D03 Fe3Ga [Fm-3m] was studied in HSE12s (remark: doubtful: the run may have ended in a false, metastable or unconverged electronic or spin state; without LO-TO splitting), where its top optical phonon equals 246 cm-1.
orthorhombic AlRuTi2 [Immm, no. 71] was studied in MS0, where its density of states within about 0.2 eV of the Fermi level equals 0.853 states/eV per atom and its mean Fermi velocity equals 2.971 10⁵ m/s.
trigonal Zn2SrGe2 [P-3m1, no. 164] was studied in HSE06, where its calculated band gap equals 0.00 eV. In the lab, Zn2SrGe2 (I4/mmm) shows a band gap of 0 eV (metallic, no gap).
Within MACE-MPA-0 (machine-learned potential), monoclinic Al2GaInN4 [C2/m, no. 12] (external pressure of 4 GPa) is found to have a volume of 9.8 Å³/atom.
Within r2SCANh, trigonal VMgCaI6 [P312, no. 149] (biaxially strained by +2% in the (0001) plane, cell otherwise fixed) is found to have a largest spin moment on one atom of 2.683 μB.
Within PET-OMAD-S (machine-learned potential), monoclinic SnGeSi2O8 [C2/m, no. 12] (remark: without LO-TO splitting) is found to have a top optical phonon of 841 cm-1.
Within HISS, triclinic BaBO3 [P1, no. 1] (external pressure of 3 GPa) is found to have a volume of 14.4 Å³/atom.
orthorhombic GaAgZr [Amm2, no. 38] was studied in PBEsol, where its density of states within about 0.4 eV of the Fermi level equals 0.619 states/eV per atom, its shear modulus (Hill average) equals 60.90 GPa, its Young's modulus (Hill average) equals 157.0 GPa, its highest zone-centre vibration of the computed cell equals 221.8 cm⁻¹, its Drude plasma energy (mean over directions) equals 4.145 eV and its resistivity times mean free path, ρλ (mean over directions) equals 12.18 10⁻¹⁶ Ω m².
ScPO4 [P2/c] was studied in LDA, where its hole mass (harmonic mean over directions) equals 1.903 m_e.
Within vdW-DF-cx, tetragonal Mg3BN3 [P4/mmm, no. 123] is found to have a lowest optical phonon at the zone centre (negative if imaginary) of 145.6 cm⁻¹.
tetragonal Sr4SSe3 [P4/mmm, no. 123] was studied in SCAN (remark: doubtful: it includes the strain energy of another functional's geometry), where its energy of formation equals -2.37 eV/atom.
Within MACE-MPA-0 (machine-learned potential), tetragonal PbLaO [P4/nmm, no. 129] is found to have a volume of 24.2 Å³/atom.